crystal  symmetry  system  measured  theory  remark  calculated energy gap [eV]
GaFe3O6  R3  on the lattice of InFe3O6  -  HSE06  -  3.29
Al$_{6}$N$_{2}$As$_{3}$Sb  P3m1  -  -  LDA  -  0.00
Mo$_{2}$Se$_{3}$Te  -  nanosheet  -  PBE0@PBE  -  2.44
Si$_{3}$C$_{2}$  Cm  +1.6% uniaxial strain along [010], other dimensions held  -  PBE  -  0.00
zinc-blende magnesium telluride  -  at 3 GPa  MgTe (F-43m) at ambient pressure: band gap = 3.6 eV  PBE0@PBE  -  4.11
anatase TiO2  I41/amd  -  band gap = 3.2 eV (anatase)  PBEsol  -  2.09
Ga$_{3}$Al$_{2}$P$_{2}$Sb$_{3}$  R3m  -  -  PBE+D3  doubtful: so small a gap may close between the k-points  0.06
PbO (lead(II) oxide)  -  nanosheet  -  HSE06  -  3.36